Comparing methods with experiment: volume

BaFeO4 (Pnma)
- expt.: 15.08 Å³/atom (diffraction)
- calculated, r²SCANh: 15.11 Å³/atom
- calculated, r²SCAN+U: 15.17 Å³/atom
- calculated, DFT-r2SCAN: 15.17 Å³/atom
- calculated, r²SCAN+rVV10: 14.83 Å³/atom
- calculated, DFT-HSE06: 15.4 Å³/atom

RbNa2Si17 (Fd-3m)
- expt.: 20.02 Å³/atom (diffraction)
- calculated, DFT-r2SCAN: 20.04 Å³/atom

LiBeN (P21/c)
- expt.: 8.58 Å³/atom (diffraction)
- calculated, r²SCAN+D4: 8.307 Å³/atom
- calculated, DFT-HSE06: 8.34 Å³/atom
- calculated, DFT-PBEsol: 8.364 Å³/atom
- calculated, the RPA on the volume (on r²SCAN's orbitals): 8.41 Å³/atom
- calculated, SevenNet-l3i5+D3(BJ) (machine-learned potential): 8.182 Å³/atom

Sb4Te3 (R-3m)
- expt.: 31.50 Å³/atom (293 K, diffraction)
- calculated, r²SCAN+rVV10: 32.18 Å³/atom
- calculated, DFT (LDA): 30.3 Å³/atom
- calculated, SCAN+rVV10: 31.25 Å³/atom
- calculated, SevenNet-l3i5+D3(BJ) (machine-learned potential): 31.04 Å³/atom
- calculated, optB86b-vdW: 32.09 Å³/atom